DFT results

AlAgGeS4 in I-4, no. 82, hole-type charge carriers; r2SCAN+SOC; highest power factor over relaxation time (300 K) 18 ×10¹⁰ W/(m K² s); highest power factor over relaxation time (600 K) 32 ×10¹⁰ W/(m K² s); highest power factor over relaxation time (900 K) 34 ×10¹⁰ W/(m K² s)
Bi2W3O16Te2 in C2/c, no. 15; r2SCAN; highest polar longitudinal frequency 968 cm-1
Al5Mo in P6_322, no. 182; r2SCAN+SOC (remark: The undoped crystal's own electrons and holes change the coefficient by 10 μV/K or more up to 10²¹ per cm³ at 300 K, up to 10²¹ at 600 K and up to 10²¹ at 900 K, and the second set's often at heavier doping and lower temperature too. Those values, of which some even have their sign reversed, hang on the overlap, and on giving electrons and holes the same relaxation time. HSE06 gives these bands no gap); undoped carriers of each sign (300 K) 2.8e+21 per cm³; undoped carriers of each sign (600 K) 2.8e+21 per cm³; undoped carriers of each sign (900 K) 2.8e+21 per cm³
BaB2S4 in Cc; r2SCAN; rms displacement along one axis at 298 K (Ba) 0.137 Å; rms displacement along one axis at 298 K (B) 0.112 Å; rms displacement along one axis at 298 K (S) 0.125 Å
CaScO4B in Pnma, no. 62, hole-type charge carriers; HSE06+SOC; highest power factor over relaxation time (300 K) 6.7 ×10¹⁰ W/(m K² s); highest power factor over relaxation time (600 K) 11 ×10¹⁰ W/(m K² s); highest power factor over relaxation time (900 K) 14 ×10¹⁰ W/(m K² s)
inverse spinel nickel gallate in Imma, no. 74; r2SCAN+U; highest mode slope 5.1 cm-1/GPa; highest mode Gruneisen parameter 1.49; least Gruneisen parameter of modes from 50 cm-1 0.04; bulk modulus 212 GPa
NaH2PO4·H2O in Pna2_1, no. 33; r2SCAN; refractive indices for light polarised (along a) 1.493; refractive indices for light polarised (along b) 1.495; refractive indices for light polarised (along c) 1.462; vs expt.: refractive index = 1.456, refractive index = 1.4852 (at 589 nm, anisotropic crystal)
BiSrO2Br in Cmcm, no. 63, absolute temperature 600 K; r2SCAN; frequency below which heat is carried in 100 nm grains (50%) 55 cm-1; frequency below which heat is carried in 100 nm grains (90%) 380 cm-1
Rh4GaLiO8 in F-43m, no. 216; r2SCAN; highest phonon frequency 637 cm-1; highest longitudinal phonon frequency at gamma 637 cm-1; mean phonon frequency 399 cm-1; Debye temperature of the mean phonon frequency 766 K; widest phonon gap 26 cm-1; zero point energy 74.3 meV/atom
β-PrZnPO in R-3m, at 300 K; r2SCAN; lattice thermal conductivity 9.8 W/(m K); isotopically pure lattice thermal conductivity 10 W/(m K); lattice thermal conductivity in 100 nm grains 5.2 W/(m K); lattice thermal diffusivity 4.8 mm²/s; isochoric heat capacity 2.02 MJ/(m³ K); heat capacity weighted anharmonic linewidth percent of frequency 1.8
RuPS in P21/c; HSE06+SOC; undoped Seebeck coefficient with scattering by density of states (600 K) 470 μV/K; undoped Seebeck coefficient with scattering by density of states (900 K) 303 μV/K
La2Ba2O5 in Pnma, no. 62, CB electrons; r2SCAN+SOC; Seebeck coefficient at 300 K (doping 1e+18 per cm³) -424 μV/K; Seebeck coefficient at 300 K (doping 1e+19 per cm³) -233 μV/K; Seebeck coefficient at 300 K (doping 1e+20 per cm³) -77 μV/K; Seebeck coefficient at 300 K (doping 1e+21 per cm³) -16 μV/K
TeOF2 in P2_1, no. 4; r2SCAN (remark: signs depend on the cell's orientation); second-harmonic coefficient (d22) -1.37 pm/V; second-harmonic coefficient (d23) -1.00 pm/V; second-harmonic coefficient (d14) 0.84 pm/V; second-harmonic coefficient (d16) -0.05 pm/V
Si7C in P-43m, holes; HSE06+SOC; Seebeck coefficient at 300 K (doping 1e+18 per cm³) 444 μV/K; Seebeck coefficient at 300 K (doping 1e+19 per cm³) 284 μV/K; Seebeck coefficient at 300 K (doping 1e+20 per cm³) 129 μV/K; Seebeck coefficient at 300 K (doping 1e+21 per cm³) 40 μV/K
Sr3GaP3 in Cmce; HSE06+SOC; undoped Seebeck coefficient (a, 900 K) -336 μV/K; undoped Seebeck coefficient (b, 900 K) -280 μV/K; undoped Seebeck coefficient (c, 900 K) -291 μV/K
inverse spinel nickel aluminum oxide in P4_122, no. 91; r2SCAN+U (remark: without LO-TO splitting); highest zone-center phonon 801 cm⁻¹; vs expt.: NiAl2O4 (alloy, Fd-3m): highest zone-centre phonon = 748 cm⁻¹ (nanostructure, Raman)
BaGeTeO6 in P312, no. 149, absolute temperature 300 K; r2SCAN; lattice thermal conductivity (a) 10 W/(m K); lattice thermal conductivity (b) 10 W/(m K); lattice thermal conductivity (c) 4.6 W/(m K)
Hg3MgS4 in P-43m, no. 215; r2SCAN and r2SCAN+rVV10; electronic permittivity 7.18; ionic permittivity 9.52; refractive index 2.68; birefringence 0.000; reflectance below the gap 0.208; electronic polarisability 31.9 Å³ per formula unit
ZnCa3ON2 in P4/mmm, no. 123; r2SCAN+SOC (remark: The undoped crystal's own electrons and holes change the coefficient by 10 μV/K or more up to 10¹⁹ per cm³ at 900 K, and the second set's often at heavier doping and lower temperature too. Those values hang on the gap, and on giving electrons and holes the same relaxation time. r2SCAN usually makes a gap too narrow. HSE06 gives these bands a gap of 1.47 eV); undoped conductivity over relaxation time (a, 600 K) 0.0044 ×10¹⁸ per Ω m s; undoped conductivity over relaxation time (a, 900 K) 0.12 ×10¹⁸ per Ω m s; undoped conductivity over relaxation time (c, 600 K) 0.00070 ×10¹⁸ per Ω m s; undoped conductivity over relaxation time (c, 900 K) 0.014 ×10¹⁸ per Ω m s
SrAg2GeSeS3 in P1; r2SCAN; static dielectric constant 13.7
cubic Laves phase Rh2Sr; r2SCAN; rms displacement along one axis at 298 K (Sr) 0.089 Å; rms displacement along one axis at 298 K (Rh) 0.085 Å
Ba4InTaO8 in Cmmm; r2SCAN; rms displacement at 298 K (Ba, a) 0.089 Å; rms displacement at 298 K (Ba, b) 0.074 Å; rms displacement at 298 K (Ba, c) 0.091 Å; rms displacement at 298 K (In, a) 0.060 Å; rms displacement at 298 K (In, b) 0.067 Å; rms displacement at 298 K (In, c) 0.060 Å
IrAlLaO6 in P-31c, no. 163; r2SCAN and HSE06; highest polar longitudinal frequency 752 cm-1
In2CaP2 in R-3m, no. 166, absolute temperature 600 K; r2SCAN+rVV10; cubic forces at classical thermal displacements percent of harmonic 28; four phonon percent of heat carrying phonons scattering 11; tunnelling percent of conductivity 4